Calculated properties

compound	symmetry	system	experimental value	theory	remark	calculated Eg [eV]
BaIn2	Imma	-	-	HSE06	-	0.00
InGa4N2As3	No. 44	-	-	HSE06	-	0.29
InBiO4	Cmcm	on the lattice of InVO4	-	HSE06	-	1.67
MoRu4Al3	No. 123	-	-	OFR2	-	0.00
AuAl3In2Se8	No. 81	lattice fixed to that of AgAl3In2Se8	-	HSE12	-	1.69
Fe3Zn	No. 225	-	-	vdW-DF-cx	-	0.00
C14H8Se2	Pbca	at 2 GPa	-	rVV10	-	2.15
Rh3Cu7	No. 8	-	-	BEEF-vdW	-	0.00
CCl2F2	No. 43	at a pressure of 4 GPa	-	HSE06+D3	-	7.48
MnFe2CoNi	No. 42	uniaxial strain ∥ [010]: +2%	-	PBEsol	-	0.00
SrLi2Cu	No. 63	-	-	HSE06	-	0.00
In5GaP3Sb3	No. 156	[0001] axis strained by +2.4%, remaining dimensions unchanged	-	HSE06	-	0.00
Cs3SO4H	No. 215	uniaxial strain ∥ [111]: -1%	-	PBEsol	-	2.54
Ba3Al2GeSi	No. 15	-	-	PBEsol	-	0.00
C5H4N2O2	No. 11	[010] axis strained by -3%, remaining dimensions unchanged	-	HSE06+D3	-	4.37
Cs2KYBr6	No. 225	+2.4% (001) biaxial strain	-	GW (G₀W₀@HSE06)	-	6.89
TiSn3SSe7	No. 156	+0.75% (0001) biaxial strain	-	vdW-DF-cx	doubtful: the gap is so narrow that the bands may be crossed or inverted	0.07
AgAlSe2	No. 115	-	AgAlSe2 (I-42d): band gap 2.55 eV	HSE06	-	1.83
Lu2S2Te	No. 164	-	-	CAM-B3LYP	-	4.96
In2O3	No. 12	at a pressure of 5 GPa	In2O3 (Ia-3) at ambient pressure: band gap 2.8 eV (indirect)	r²SCAN	-	1.33
Ti3FeO6	Cmc21	-	-	GW (G₀W₀@r2SCAN)	-	0.41
CsCN5O2	No. 9	-	-	GW (G₀W₀@PBE)	-	6.42
CuBS2	No. 4	uniaxial strain ∥ [001]: -0.75%	CuBS2 (I-42d): optical gap 3.61 eV (at an unstated temperature, by diffuse reflectance, on a powder)	LDA	-	1.19
Ru2Ir3Co	Amm2	+2% uniaxial strain along [100]	-	rSCAN	-	0.00